First-principles data

Task: estimate the r2SCAN meta-GGA result for tetragonal RuNiAl2 (No. 123).
Answer: V/N 12.6 Å3/atom

In the lab, unstrained GaSe (R3m) shows a band gap of 2.0 eV.
Task: estimate the PBE+D3(BJ) result for γ-GaSe (No. 160) (-1.5% biaxial strain in the (0001) plane).
Answer: calculated width of the largest electronic gap close to E_F 1.150 eV and calculated E_gap (HOMO-LUMO) 1.150 eV

Q: What does r2SCAN meta-GGA give for tetragonal BaNiS2 (No. 129)?
A: The electronic DOS in a window of about ±0.2 eV centered on the Fermi energy is 0.378 states/eV per atom.

Q: What does DFT (PBEsol) give for a (11-20) slab of hexagonal Na6SbBi (No. 187) (t_film = 10.7 Å)?
A: The average distance from each atom to its closest neighbor is 3.084 Å, the separation of the film's two opposite outermost atomic planes is 8.516 Å and the shortest interatomic distance d_min is 2.962 Å.

Task: estimate the PBE+D3(BJ) result for a neutral Cl vacancy in ZrPCl (P3m1) (under +2.4% of biaxial strain in the (0001) plane, 27-atom cell, from the pure elements).
Answer: formation energy 3.94 eV

Q: What does r2SCAN meta-GGA give for a lanthanum atom occupying a barium lattice site (La_Ba) in trigonal Ba3P (No. 162) (substituted fraction x = 1/18)?
A: The electronic DOS in a window of about ±0.4 eV centered on the Fermi energy is 1.205 states/eV per atom.

Q: What does r2SCAN meta-GGA give for a neutral Li vacancy (next to 4 Ge and 4 Li) in Li2AuGe (F-43m) (32-atom cell, from the pure elements)?
A: The formation energy is 1.04 eV.

Task: estimate the DFT (PBE) result for an antimony atom occupying a cadmium lattice site (Sb_Cd) in tetragonal CdIn2O4 (No. 141) (substituted fraction x = 1/4).
Answer: calculated width of the largest electronic gap close to E_F 0.709 eV and calculated E_gap (HOMO-LUMO) 0.000 eV